[LDA (VWN)] Cu2MgCl4 (#111): calculated direct gap Eg,dir = 1.500 eV
[RS-DDH] chalcopyrite CuGaTe2 (I-42d), +1.5% uniaxial strain along [001], other dimensions held: calculated direct gap Eg,dir = 0.972 eV [experiment: unstrained CuGaTe2 (chalcopyrite, I-42d): band gap = 1.18 eV]
[WC] ilmenite-type MgGeO3 (#148), -2% [0001] uniaxial strain: calculated direct gap Eg,dir = 3.526 eV [experiment: unstrained MgGeO3 (Pbca): optical gap = 5.68 eV (polycrystal, 295 K, diffuse reflectance)]
[TASK] wurtzite BeO (P63mc), +2% uniaxial strain along [11-20], other dimensions held: calculated direct gap Eg,dir = 9.665 eV [experiment: unstrained BeO (wurtzite, P63mc): band gap = 10.6 eV]
[DFT (r2SCAN)] ZnTe, -1.6% [111] uniaxial strain: calculated direct gap Eg,dir = 1.743 eV [experiment: unstrained ZnTe (cubic, F-43m): band gap = 2.25 eV (300 K)]
[WC] Mg4ZnCdSe6 (#12): calculated direct gap Eg,dir = 0.953 eV
[MGGAC] SbGa3Se4Te2 (#8): calculated direct gap Eg,dir = 1.843 eV
[DD-RSH-CAM] BeHgS2 (P-4m2), -1.5% uniaxial strain along [001]: calculated direct gap Eg,dir = 2.352 eV
[HSEsol] ScNbO4 (Cmc21), +2.4% biaxial strain in the (001) plane: calculated direct gap Eg,dir = 4.258 eV, strain-induced change in total energy = 12.95 meV/atom, avg. in-plane stress (+ = tension) = 6.851 GPa [experiment: unstrained ScNbO4 (monoclinic wolframite-type, P2/c): band gap = 4.8 eV (powder, UV-vis diffuse reflectance)]
[HISS] Al3GaC2O2 (Fmm2), -1.6% uniaxial strain along [010]: calculated direct gap Eg,dir = 2.861 eV, strain-induced change in total energy = 2.342 meV/atom, stress along the uniaxial loading direction (positive for tension) = -4.192 GPa
[hybrid DFT (HSE06)] BaSe3 (#113), at 1.5 gigapascals: calculated direct gap Eg,dir = 2.026 eV [experiment: BaSe3 (P-421m) at ambient pressure: smallest direct gap = 1.7 eV (powder, optical absorption edge)]
[r2SCAN+D3(BJ)-ATM] Ga2Al2B3As7 (#119): calculated direct gap Eg,dir = 0.925 eV